Calculated properties

CoPdZnO$_{4}$ (#74); optB88-vdW; DOS near E$_{F}$ (about ±0.4 eV): 0.391 states/eV per atom
Y$_{2}$Co$_{5}$As$_{2}$ (#123); MS-PBEl (remark: doubtful: it includes the strain energy of another functional's geometry); ΔE$_{f}$: -0.34 eV/atom
BaNb$_{2}$O$_{6}$ (#51), +2.4% biaxial strain in the (001) plane; PBEsol; electron band mass: 0.63 m₀
PtTa2O6 (P42/mnm); PBEsol; mean atomic volume: 11.9 Å^3/atom
PdAl2 (Fm-3m), -0.5% biaxial strain in the (110) plane; HSE06; computed E$_{gap}$: 0.00 eV
Mg$_{2}$MnSe$_{3}$ (#44), spins parallel; PBEsol; total magnetic moment per atom: 0.83 μB per atom
Mn5Fe (Cm), -1.6% biaxial strain in the (100) plane; PBEsol; DOS near E$_{F}$ (about ±0.2 eV): 1.189 states/eV per atom; E(ε) − E(0): 9.755 meV/atom; mean in-plane stress σ$_{∥}$ (positive = tensile): -9.858 GPa
ZrSnPtSe$_{3}$Te$_{3}$ (#8); r2SCAN+D3(BJ); mean atomic volume: 26.8 Å^3/atom
In$_{3}$GaAl$_{2}$N$_{6}$ (#8); r²SCAN; electron band mass: 0.15 m₀
VAu (P4/mmm), +3% uniaxial strain along [001]; OFR2; DOS near E$_{F}$ (about ±0.2 eV): 1.100 states/eV per atom; mean carrier speed at the Fermi energy: 3.637 10⁵ m/s; E(ε) − E(0): 4.486 meV/atom; tension-positive uniaxial stress: 4.135 GPa
ZnTe (F-43m), +3.6% shear strain between [110] and [001]; HISS; electron band mass: 0.13 m₀ [experiment: unstrained ZnTe (F-43m): electron mass 0.13 m_e]
MgCu$_{2}$GeSe$_{4}$ (#82); r²SCAN; computed E$_{gap}$: 0.52 eV
Ni$_{3}$Cu$_{5}$ (#99), +2% uniaxial strain along [110]; r²SCAN; DOS near E$_{F}$ (about ±0.2 eV): 0.856 states/eV per atom; E(ε) − E(0): 2.339 meV/atom; tension-positive uniaxial stress: 3.192 GPa
ScNi$_{5}$ (#191), +4.5% shear strain between [1-100] and [11-20]; PBEsol; mean nearest-neighbour (NN) spacing: 2.381 Å; shortest bond length from Ni to its first coordination sphere: 2.293 Å; longest center-to-vertex distance in the Ni coordination polyhedron: 2.387 Å
Sr$_{3}$NbFe$_{2}$O$_{9}$ (#164); HSE06; total magnetic moment per atom: 0.60 μB per atom
Al$_{2}$TeSe (#187); PBEsol+D3(BJ); harmonic average of the effective mass of holes over crystal directions: 0.360 m₀
Ba2Ag2O2Se (Immm); r²SCAN; electron band mass: 0.25 m₀
CsAuHgTe$_{2}$ (#67); WC (remark: doubtful: it includes the strain energy of another functional's geometry); ΔE$_{f}$: -0.41 eV/atom
Rb$_{2}$TeCl$_{4}$I$_{2}$ (#87), on the lattice of Cs2TeCl4I2; HSE06; computed E$_{gap}$: 2.78 eV
TaReGe (P-62m); PBEsol; DOS near E$_{F}$ (about ±0.2 eV): 0.538 states/eV per atom
PdNi$_{2}$CuIn$_{6}$ (#6); SevenNet-0 (machine-learned potential); compression modulus: 88 GPa
Ti$_{4}$Ru (#166); SCAN; mean atomic volume: 15.7 Å^3/atom
Ca$_{2}$SnN$_{2}$ (#12); HSE06; DOS near E$_{F}$ (about ±0.2 eV): 0.072 states/eV per atom; Hill shear modulus: 55.48 GPa; Hill-averaged Young's modulus: 136.1 GPa; Poisson's ratio ν$_{H}$ in the Hill approximation: 0.226; longitudinal wave speed c$_{L}$ in a polycrystal: 5.876 km s⁻¹; transverse sound velocity v$_{t}$ of the polycrystalline aggregate: 3.495 km s⁻¹
Nb$_{2}$SnO$_{6}$ (#15); PBEsol; ΔE$_{f}$: -2.49 eV/atom
BeZnSiGeAs$_{4}$ (#5), C2 order; GLLB-SC; harmonic average of the effective mass of holes over crystal directions: 0.214 m₀
Sr$_{5}$CaO$_{6}$ (#12), -3% biaxial strain in the (010) plane, other dimensions held; HSE06; computed E$_{gap}$: 4.72 eV
Mg$_{2}$SiGeP$_{2}$As$_{2}$ (#5), C2 order with 50% unlike pairs; HSE06; theoretical density: 3.315 g cm⁻³; mean nearest-neighbour (NN) spacing: 2.364 Å; lattice parameter a: 8.250 Å; cell parameter along the b axis: 10.63 Å; unit cell dimension c: 8.248 Å; β (conventional cell): 90.01 deg
Ba$_{2}$MgN$_{6}$Si$_{6}$O$_{6}$ (#148); HSE06; theoretical density: 3.645 g cm⁻³; mean nearest-neighbour (NN) spacing: 1.754 Å; lattice parameter a: 7.963 Å; unit cell dimension c: 16.11 Å; mean Si-site bond distance (CN = 3): 1.678 Å
η-AuSn$_{4}$ (#68), +1.8% shear strain between [001] and [100]; SevenNet-l3i5 (machine-learned potential); E(ε) − E(0): 0.209 meV/atom; shear stress σ$_{s}$: 0.139 GPa
U$_{2}$RuGa$_{8}$ (#123), +2.4% uniaxial strain along [001], other dimensions held; LDA (remark: not the ground state; doubtful); largest on-site spin moment: 1.232 Bohr magnetons
YOBr (#129); HSE06+D3; theoretical density: 4.929 g cm⁻³; mean nearest-neighbour (NN) spacing: 2.531 Å; lattice parameter a: 3.818 Å; unit cell dimension c: 8.540 Å; mean Y-site bond distance (CN = 4): 2.214 Å [experiment: a = 3.838, c = 8.241 Å]
BaTa$_{7}$O$_{9}$ (#123); MACE-MPA-0 (machine-learned potential); Hill shear modulus: 85.58 GPa; Hill-averaged Young's modulus: 224.4 GPa; elastic stiffness constant C$_{11}$: 354.3 GPa; elastic stiffness constant C$_{12}$: 142.0 GPa; elastic stiffness constant C$_{13}$: 141.2 GPa; elastic stiffness constant C$_{33}$: 249.4 GPa